r²SCAN run on Bi3ScO6 (R-3) finished: ρ_calc = 8.33 g cm⁻³, signed distance to the hull of all other phases (positive above) = 106 meV/atom, crystal binding energy relative to isolated atoms = 4.61 eV atom⁻¹
r²SCAN run on N₄YZr₄ (I4/m) finished: bulk modulus = 199 GPa
a photovoltaic cell's simulation (drift-diffusion, with HSE06's gap and AMSET on r2SCAN's bands) run on Rb₂S₃Si (C2/m) finished: power conversion efficiency under 520 nm laser illumination = 0.00 %
r²SCAN run on Ni₂PdSc₆(110) (Immm), no spin finished: vacuum work function = 3.39 eV
AFQMC on cohesion (with the RPA's size correction) run on NaCl-type MgSe finished: atomisation energy per atom calculated with AFQMC = 3.59 eV atom⁻¹, correlation share of E_coh = 33.9 %; vs measured: MgSe (phase not stated): cohesive energy = 662 kJ/mol, or 3.43 eV per atom (heats of formation)
r2SCAN+rVV10 run on wurtzite BP (P6₃mc) finished: magnetization M = 0.00 Bohr magnetons per atom
AFQMC on cohesion (against r2SCAN) run on chalcopyrite BeP₂Si finished: ΔE_coh (AFQMC − DFT) = 0.04 eV atom⁻¹
r²SCAN run on Ca2Sb (I4/mmm) finished: ρ_calc = 3.54 g cm⁻³, crystal binding energy relative to isolated atoms = 3.30 eV atom⁻¹; vs measured: Ca2Sb (I4mm): density = 3.65 g/cm³ (single crystal)
HSE run on AgCuGa₂Se₄ (I-42m) finished: computed E_gap = 0.83 eV
r2SCAN+DMFT at 600 K with a fixed double counting run on CoOs₃ (P-6m2), double counting: fixed, kelvin: 600 finished: magnetic-ion contribution to the states at the poorer edge of the DMFT gap (0 if there is no gap or a wide band sets it) = 0.00 %
r²SCAN run on MnOs3 (P63/mmc) finished: magnetization M = 0.28 Bohr magnetons per atom
r²SCAN run on Cr5Ga (Cmmm), (131) surface finished: vacuum work function = 4.67 eV
r2SCAN+rVV10 run on GeTe (Pnma) finished: bulk modulus = 25 GPa; vs measured: GeTe (rhombohedral, R3m): bulk modulus = 38.7 GPa (ceramic, 300 K, derived from ultrasonic sound velocities)
r²SCAN run on Na3BeH5 (I4/mcm) finished: E_f = -0.30 eV atom⁻¹
r²SCAN run on FeGa₅Rh₄ (P4/mmm) finished: ρ_calc = 10.12 g cm⁻³, signed distance to the hull of all other phases (positive above) = 44 meV/atom, crystal binding energy relative to isolated atoms = 4.64 eV atom⁻¹, density of states at the Fermi energy = 0.28 per eV per atom
r²SCAN run on LaMn₄Si₂ (Cmmm) finished: cell volume per atom = 17.8 A^3/atom
diffusion Monte Carlo on cohesion (with LDA's fixed nodes, against r2SCAN+rVV10) run on O₃Te (R-3c) finished: diffusion Monte Carlo correction to the cohesive energy = -0.52 eV atom⁻¹
HSE run on O₇Sc₂Ti₂ (Fd-3m) finished: computed min. direct gap = 4.00 eV
r²SCAN run on Hf₂N₃Y₂ (R-3m) finished: cell volume per atom = 15.0 A^3/atom
r2SCAN+rVV10 run on bismuthinite (Bi2S3) (Pnma), (100) surface finished: surface energy γ = 0.30 J/m2
HSE run on O₄ScY (Cm) finished: computed E_gap = 5.45 eV
r2SCAN+U, with Pm³⁺ and U = 5 eV run on Ga₃Pm₂Ru (P6₃/mmc), U: 5, valence: 3 finished: uppermost filled 4f level position calculated with r2SCAN + Hubbard U = -6.3 eV, energy position of the first unoccupied 4f state from r²SCAN+U = 1.5 eV
diffusion Monte Carlo on cohesion (with LDA's fixed nodes, against r2SCAN+rVV10) run on CsO₃Sb (R-3) finished: diffusion Monte Carlo correction to the cohesive energy = 0.00 eV atom⁻¹
r²SCAN run on Se₄Ti₃(130) (Cmm2) (remark: perhaps lowered by a distortion) finished: surface energy γ = 0.52 J/m2
r²SCAN run on CaLiP(210) (Pnma) finished: surface energy γ = 0.85 J/m2
r²SCAN run on Co₈Sc₃Sn(10-13) (P3m1) finished: surface energy γ = 1.91 J/m2
Boltzmann equation in r2SCAN, with Os's mass set to 58.7 run on NiO₄Os (Cmmm), temperature: 300, mass of: Os, mass: 58.7 (remark: without scattering by electrons or spins) finished: r2SCAN lattice thermal conductivity κ_lat in the b direction at 300 K from the Boltzmann transport equation with one element's mass altered = 19.24 W/m·K, κ_ph ∥ c (300 K, phonon BTE, DFT-r2SCAN, modified mass for one element) = 35.90 W/m·K
r²SCAN run on Co₃Fe₂Mn (P-3m1) finished: cell volume per atom = 11.5 A^3/atom
PBEsol+DMFT at 600 K with a fixed double counting run on Fe₃Ga₃Si₂ (P-1) finished: magnetic-ion contribution to the states at the poorer edge of the DMFT gap (0 if there is no gap or a wide band sets it) = 0.00 %, mean persistent Fe moment (DMFT) = 0.38 Bohr magnetons
r²SCAN run on Ag₄HfTe₄ (I-42m) finished: ρ_calc = 6.80 g cm⁻³, signed distance to the hull of all other phases (positive above) = 29 meV/atom, crystal binding energy relative to isolated atoms = 3.36 eV atom⁻¹
derived from diffusion Monte Carlo on cohesion (with LDA's fixed nodes) and from the RPA on formation and cohesion (on r2SCAN's orbitals) run on BNa₃P₂ (P2₁/c) finished: cohesive-energy deficit in the random-phase approximation (RPA) = 0.09 eV atom⁻¹
the RPA on the volume (on r2SCAN's orbitals) run on CuInSiTe₄ (I-4) finished: RPA equilibrium volume = 30.96 A^3/atom